Formula & Space group & System & lab value & Functional & Remark & Result \\
\hline
CaMg5W2O12 & P-1 & - & - & DFT-PBEsol & - & energy of mixing from Ca3WO6 and Mg3WO6 in the P21/c structure 36.52 meV/atom \\
La2O2Se & P-3m1 & (11-20) surface, 4.0 Å film & - & HSE06@PBE & - & theoretical band gap 3.53 eV \\
Al₂S₃ (aluminum sulfide) & No. 167 & - & - & DFT-PBE & - & lattice constant a 6.080 Å; lattice constant c 16.47 Å \\
LiAlSe₂ (lithium aluminum selenide) & No. 122 & - & - & DFT-PBEsol & - & volume 23.1 Å³ per atom \\
H₂CrO₂ & No. 36 & - & - & LDA+U & not the ground state & net magnetic moment 0.80 μB per atom \\
Y₂Sc₃InAl₂N₈ & No. 6 & - & - & vdW-DF & - & hole mass (harmonic mean over directions) 0.530 m_e \\
C49 titanium disilicide & No. 63 & (001)-oriented surface, film thickness 3.6 Å & - & DFT (LDA) & - & density of states within about 0.2 eV of the Fermi level 0.703 states/eV per atom \\
SnC (tin carbide) & No. 186 & neutral interstitial Cu, 32-atom simulation cell, C-rich chemical potentials & - & vdW-DF-cx & doubtful: it includes the strain energy of another functional's geometry & formation energy 3.89 eV \\
hexagonal cadmium sulfide & - & (10-10)-oriented surface, film thickness 7.2 Å & CdS (P63mc): ionisation energy = 7.26 eV (photoemission) & PBE0@PBE & - & ionization potential 6.95 eV \\
AsN (arsenic nitride) & No. 36 & 2D slab, 3-layer slab & - & rev-vdW-DF2 & - & electron affinity 3.66 eV \\
InGaSe₂ & No. 186 & - & - & PBE+D3(BJ) & - & lattice constant a 3.893 Å; lattice constant c 16.41 Å \\
Mg₂Cd₂SeTe₃ & No. 47 & neutral Se antisite on the Te site (next to 2 Cd and 4 Mg), 32 atoms/cell & - & AM05 & - & density of states within about 0.4 eV of the Fermi level 0.140 states/eV per atom \\
β-GaS & P63/mmc & Cd substituting for Ga, under -2.25% of biaxial strain in the (0001) plane, 1 in 16 & - & PBE+D3(BJ) & doubtful: the moment doesn't fit the electron count, so bands are partly filled on this k-mesh & net spin moment of the cell 0.563 μB; largest spin moment on one atom 0.071 μB \\
Mg5HgSTeSe4 & Cm & - & - & MACE-MPA-0 (machine-learned potential) & - & bulk modulus 43 GPa \\
rhombohedral bismuth & No. 166 & (11-20)-oriented surface, film thickness 13.8 Å & Bi (phase not stated): mean surface energy = 0.55 J/m² (523 K) & DFT-PBEsol & doubtful: it includes the strain energy of another functional's geometry & surface energy 0.48 J/m² \\
Cu3AgI4 & P-43m & - & - & DFT-PBEsol & - & shear modulus (Hill average) 12.77 GPa; Young's modulus (Hill average) 35.01 GPa; highest zone-centre vibration of the computed cell 151.0 cm⁻¹; energy of mixing from CuI and AgI in the F-43m structure 9.992 meV/atom \\
zinc-blende aluminum phosphide & - & (110)-oriented surface, film thickness 7.7 Å & bulk AlP (F-43m): band gap = 2.5 eV (300 K) & PBE+D3 & - & theoretical band gap 1.37 eV \\
CuBiOTe & No. 129 & (100)-oriented surface, film thickness 10.0 Å & - & PBE+D3(BJ) & doubtful & density of states within about 0.2 eV of the Fermi level 0.083 states/eV per atom \\
Ga₃Al₂Sb₅ & No. 160 & (11-20)-oriented surface, film thickness 6.6 Å & - & DFT-PBE & - & electron affinity 4.61 eV \\
Ti₂ZrCN₂ & No. 156 & (11-20)-oriented surface, film thickness 6.2 Å & - & DFT-PBEsol & - & mean distance to the nearest neighbour 2.018 Å; distance between the film's outermost nuclei 4.740 Å; shortest distance between two atoms 1.956 Å \\
TiH (titanium monohydride) & No. 225 & neutral H self-interstitial, 54 atoms/cell & - & DFT-PBEsol & - & density of states within about 0.4 eV of the Fermi level 0.817 states/eV per atom \\
HfSnS₄ & No. 74 & (110)-oriented surface, film thickness 7.7 Å & - & PET-OMat-S (machine-learned potential) & - & surface energy 0.36 J/m² \\
GeSiCSn & R3m & (11-20) surface, 5.7 Å film & - & DFT-PBE & - & work function 4.77 eV \\
Ti₂GeO₆ & No. 5 & - & - & DFT-PBEsol & - & formation energy -2.53 eV per atom \\